Simulation summary

BO₄Ta (I4₁/amd, #141), temperature: 300
functional: Boltzmann equation in PET-MAD, on a structure that the potential relaxed and DFT didn't
wave-like tunneling fraction of κ_L at 300 K from the Boltzmann transport equation with a machine learning potential: 1.00 %
4ph share of the total scattering rate of heat-carrying phonons at 300 K (phonon BTE with an ML potential): 3.0 %
phonon mean free path at 50% cumulative lattice thermal conductivity at 300 K (BTE, machine-learning potential): 174.6 nm
lattice thermal conductivity κ_a at 300 K (Boltzmann transport, ML potential): 37.39 W m-1 K-1
lattice thermal conductivity κ_b at 300 K from BTE calculations with an ML potential: 37.39 W m-1 K-1
lattice thermal conductivity along [001] at 300 K obtained by solving the BTE with MLIP force constants: 46.46 W m-1 K-1

Gd₂O₇Si₂ (C2/m, #12), temperature: 300
functional: Boltzmann equation in PET-OMat, on a structure that the potential relaxed and DFT didn't
wave-like tunneling fraction of κ_L at 300 K from the Boltzmann transport equation with a machine learning potential: 3.68 %
4ph share of the total scattering rate of heat-carrying phonons at 300 K (phonon BTE with an ML potential): 9.4 %
phonon mean free path at 50% cumulative lattice thermal conductivity at 300 K (BTE, machine-learning potential): 34.1 nm
lattice thermal conductivity κ_a at 300 K (Boltzmann transport, ML potential): 8.10 W m-1 K-1
lattice thermal conductivity κ_b at 300 K from BTE calculations with an ML potential: 4.75 W m-1 K-1
lattice thermal conductivity along [001] at 300 K obtained by solving the BTE with MLIP force constants: 6.07 W m-1 K-1

B₂Ni₃O₆ (Pnnm, #58), temperature: 300
functional: Boltzmann equation in PET-OMat, on a structure that the potential relaxed and DFT didn't
wave-like tunneling fraction of κ_L at 300 K from the Boltzmann transport equation with a machine learning potential: 3.98 %
4ph share of the total scattering rate of heat-carrying phonons at 300 K (phonon BTE with an ML potential): 3.8 %
phonon mean free path at 50% cumulative lattice thermal conductivity at 300 K (BTE, machine-learning potential): 39.2 nm
lattice thermal conductivity κ_a at 300 K (Boltzmann transport, ML potential): 10.12 W m-1 K-1
lattice thermal conductivity κ_b at 300 K from BTE calculations with an ML potential: 9.16 W m-1 K-1
lattice thermal conductivity along [001] at 300 K obtained by solving the BTE with MLIP force constants: 9.14 W m-1 K-1

Cu₂O₉Sr₆ (Pbam, #55), temperature: 300
functional: Boltzmann equation in PET-MAD, on a structure that the potential relaxed and DFT didn't
wave-like tunneling fraction of κ_L at 300 K from the Boltzmann transport equation with a machine learning potential: 14.95 %
4ph share of the total scattering rate of heat-carrying phonons at 300 K (phonon BTE with an ML potential): 8.4 %
phonon mean free path at 50% cumulative lattice thermal conductivity at 300 K (BTE, machine-learning potential): 36.5 nm
lattice thermal conductivity κ_a at 300 K (Boltzmann transport, ML potential): 3.31 W m-1 K-1
lattice thermal conductivity κ_b at 300 K from BTE calculations with an ML potential: 3.18 W m-1 K-1
lattice thermal conductivity along [001] at 300 K obtained by solving the BTE with MLIP force constants: 3.72 W m-1 K-1

BaCu6O4 (Pnna), temperature: 300
functional: Boltzmann equation in PET-MAD, on a structure that the potential relaxed and DFT didn't
wave-like tunneling fraction of κ_L at 300 K from the Boltzmann transport equation with a machine learning potential: 51.93 %
4ph share of the total scattering rate of heat-carrying phonons at 300 K (phonon BTE with an ML potential): 16.3 %
phonon mean free path at 50% cumulative lattice thermal conductivity at 300 K (BTE, machine-learning potential): 2.6 nm
lattice thermal conductivity κ_a at 300 K (Boltzmann transport, ML potential): 0.60 W m-1 K-1
lattice thermal conductivity κ_b at 300 K from BTE calculations with an ML potential: 0.81 W m-1 K-1
lattice thermal conductivity along [001] at 300 K obtained by solving the BTE with MLIP force constants: 0.74 W m-1 K-1

CaCo₂O₄ (Pmmn, #59), temperature: 300
functional: Boltzmann equation in PET-MAD, on a structure that the potential relaxed and DFT didn't
wave-like tunneling fraction of κ_L at 300 K from the Boltzmann transport equation with a machine learning potential: 1.73 %
4ph share of the total scattering rate of heat-carrying phonons at 300 K (phonon BTE with an ML potential): 3.2 %
phonon mean free path at 50% cumulative lattice thermal conductivity at 300 K (BTE, machine-learning potential): 61.9 nm
lattice thermal conductivity κ_a at 300 K (Boltzmann transport, ML potential): 28.69 W m-1 K-1
lattice thermal conductivity κ_b at 300 K from BTE calculations with an ML potential: 12.72 W m-1 K-1
lattice thermal conductivity along [001] at 300 K obtained by solving the BTE with MLIP force constants: 34.02 W m-1 K-1

ordered Ba₀.₂₅Ca₀.₇₅O (R3̄m, #166), temperature: 300
functional: Boltzmann equation in PET-MAD, on a structure that the potential relaxed and DFT didn't
wave-like tunneling fraction of κ_L at 300 K from the Boltzmann transport equation with a machine learning potential: 28.41 %
4ph share of the total scattering rate of heat-carrying phonons at 300 K (phonon BTE with an ML potential): 7.3 %
phonon mean free path at 50% cumulative lattice thermal conductivity at 300 K (BTE, machine-learning potential): 18.1 nm
lattice thermal conductivity κ_a at 300 K (Boltzmann transport, ML potential): 2.08 W m-1 K-1
lattice thermal conductivity κ_b at 300 K from BTE calculations with an ML potential: 2.08 W m-1 K-1
lattice thermal conductivity along [001] at 300 K obtained by solving the BTE with MLIP force constants: 2.04 W m-1 K-1

BeSe₂Zn (R3m, #160), temperature: 300
functional: Boltzmann equation in PET-MAD, on a structure that the potential relaxed and DFT didn't
wave-like tunneling fraction of κ_L at 300 K from the Boltzmann transport equation with a machine learning potential: 0.29 %
4ph share of the total scattering rate of heat-carrying phonons at 300 K (phonon BTE with an ML potential): 9.7 %
phonon mean free path at 50% cumulative lattice thermal conductivity at 300 K (BTE, machine-learning potential): 117.8 nm
lattice thermal conductivity κ_a at 300 K (Boltzmann transport, ML potential): 26.33 W m-1 K-1
lattice thermal conductivity κ_b at 300 K from BTE calculations with an ML potential: 26.33 W m-1 K-1
lattice thermal conductivity along [001] at 300 K obtained by solving the BTE with MLIP force constants: 20.47 W m-1 K-1

Fe2VAl (Fm-3m), temperature: 300
functional: Boltzmann equation in PET-MAD, on a structure that the potential relaxed and DFT didn't
wave-like tunneling fraction of κ_L at 300 K from the Boltzmann transport equation with a machine learning potential: 0.00 %
4ph share of the total scattering rate of heat-carrying phonons at 300 K (phonon BTE with an ML potential): 9.0 %
phonon mean free path at 50% cumulative lattice thermal conductivity at 300 K (BTE, machine-learning potential): 54.5 nm
lattice thermal conductivity κ_a at 300 K (Boltzmann transport, ML potential): 77.75 W m-1 K-1
lattice thermal conductivity κ_b at 300 K from BTE calculations with an ML potential: 77.75 W m-1 K-1
lattice thermal conductivity along [001] at 300 K obtained by solving the BTE with MLIP force constants: 77.75 W m-1 K-1
measured: thermal conductivity = 22.8 W/(m K) (polycrystal, 300 K, less the electrons' part, measured total less the Wiedemann-Franz part), thermal conductivity = 26 W/(m K) (polycrystal, 300 K, less the electrons' part, laser flash and 3-omega)

Mg₂O₈PbV₂ (I4₁cd, #110), temperature: 300
functional: Boltzmann equation in PET-MAD, on a structure that the potential relaxed and DFT didn't
wave-like tunneling fraction of κ_L at 300 K from the Boltzmann transport equation with a machine learning potential: 28.62 %
4ph share of the total scattering rate of heat-carrying phonons at 300 K (phonon BTE with an ML potential): 4.7 %
phonon mean free path at 50% cumulative lattice thermal conductivity at 300 K (BTE, machine-learning potential): 40.8 nm
lattice thermal conductivity κ_a at 300 K (Boltzmann transport, ML potential): 1.98 W m-1 K-1
lattice thermal conductivity κ_b at 300 K from BTE calculations with an ML potential: 1.98 W m-1 K-1
lattice thermal conductivity along [001] at 300 K obtained by solving the BTE with MLIP force constants: 2.73 W m-1 K-1

BaMgN₃Ta (Cmcm, #63), temperature: 300
functional: Boltzmann equation in PET-MAD, on a structure that the potential relaxed and DFT didn't
wave-like tunneling fraction of κ_L at 300 K from the Boltzmann transport equation with a machine learning potential: 2.26 %
4ph share of the total scattering rate of heat-carrying phonons at 300 K (phonon BTE with an ML potential): 5.3 %
phonon mean free path at 50% cumulative lattice thermal conductivity at 300 K (BTE, machine-learning potential): 57.9 nm
lattice thermal conductivity κ_a at 300 K (Boltzmann transport, ML potential): 11.03 W m-1 K-1
lattice thermal conductivity κ_b at 300 K from BTE calculations with an ML potential: 9.70 W m-1 K-1
lattice thermal conductivity along [001] at 300 K obtained by solving the BTE with MLIP force constants: 15.22 W m-1 K-1

O₈TiW₃ (P6₃mc, #186), temperature: 300, grain: 50
functional: Boltzmann equation in PET-MAD, on a structure that the potential relaxed and DFT didn't
wave-like tunneling fraction of κ_L at 300 K from the Boltzmann transport equation with a machine learning potential: 2.10 %
4ph share of the total scattering rate of heat-carrying phonons at 300 K (phonon BTE with an ML potential): 2.8 %
phonon mean free path at 50% cumulative lattice thermal conductivity at 300 K (BTE, machine-learning potential): 90.9 nm
lattice thermal conductivity κ_a at 300 K (Boltzmann transport, ML potential): 13.74 W m-1 K-1
lattice thermal conductivity κ_b at 300 K from BTE calculations with an ML potential: 13.74 W m-1 K-1
lattice thermal conductivity along [001] at 300 K obtained by solving the BTE with MLIP force constants: 8.82 W m-1 K-1

Cs2SnSiTe4 (P21/c), temperature: 300
functional: Boltzmann equation in PET-MAD, on a structure that the potential relaxed and DFT didn't
wave-like tunneling fraction of κ_L at 300 K from the Boltzmann transport equation with a machine learning potential: 63.51 %
4ph share of the total scattering rate of heat-carrying phonons at 300 K (phonon BTE with an ML potential): 14.9 %
phonon mean free path at 50% cumulative lattice thermal conductivity at 300 K (BTE, machine-learning potential): 3.0 nm
lattice thermal conductivity κ_a at 300 K (Boltzmann transport, ML potential): 0.16 W m-1 K-1
lattice thermal conductivity κ_b at 300 K from BTE calculations with an ML potential: 0.16 W m-1 K-1
lattice thermal conductivity along [001] at 300 K obtained by solving the BTE with MLIP force constants: 0.16 W m-1 K-1

CdMgP₂Zn (I4₁/acd, #142), temperature: 300
functional: Boltzmann equation in PET-MAD, on a structure that the potential relaxed and DFT didn't
wave-like tunneling fraction of κ_L at 300 K from the Boltzmann transport equation with a machine learning potential: 38.85 %
4ph share of the total scattering rate of heat-carrying phonons at 300 K (phonon BTE with an ML potential): 10.5 %
phonon mean free path at 50% cumulative lattice thermal conductivity at 300 K (BTE, machine-learning potential): 23.4 nm
lattice thermal conductivity κ_a at 300 K (Boltzmann transport, ML potential): 0.75 W m-1 K-1
lattice thermal conductivity κ_b at 300 K from BTE calculations with an ML potential: 0.75 W m-1 K-1
lattice thermal conductivity along [001] at 300 K obtained by solving the BTE with MLIP force constants: 0.61 W m-1 K-1

AgO₃Sb (F4̄3m, #216), temperature: 300
functional: Boltzmann equation in PET-MAD, on a structure that the potential relaxed and DFT didn't
wave-like tunneling fraction of κ_L at 300 K from the Boltzmann transport equation with a machine learning potential: 40.00 %
4ph share of the total scattering rate of heat-carrying phonons at 300 K (phonon BTE with an ML potential): 16.1 %
phonon mean free path at 50% cumulative lattice thermal conductivity at 300 K (BTE, machine-learning potential): 1.7 nm
lattice thermal conductivity κ_a at 300 K (Boltzmann transport, ML potential): 1.70 W m-1 K-1
lattice thermal conductivity κ_b at 300 K from BTE calculations with an ML potential: 1.70 W m-1 K-1
lattice thermal conductivity along [001] at 300 K obtained by solving the BTE with MLIP force constants: 1.70 W m-1 K-1

BaMg₂N₄W (P3₁21, #152), temperature: 300
functional: Boltzmann equation in PET-MAD, on a structure that the potential relaxed and DFT didn't
wave-like tunneling fraction of κ_L at 300 K from the Boltzmann transport equation with a machine learning potential: 3.20 %
4ph share of the total scattering rate of heat-carrying phonons at 300 K (phonon BTE with an ML potential): 2.2 %
phonon mean free path at 50% cumulative lattice thermal conductivity at 300 K (BTE, machine-learning potential): 112.3 nm
lattice thermal conductivity κ_a at 300 K (Boltzmann transport, ML potential): 8.10 W m-1 K-1
lattice thermal conductivity κ_b at 300 K from BTE calculations with an ML potential: 8.10 W m-1 K-1
lattice thermal conductivity along [001] at 300 K obtained by solving the BTE with MLIP force constants: 8.66 W m-1 K-1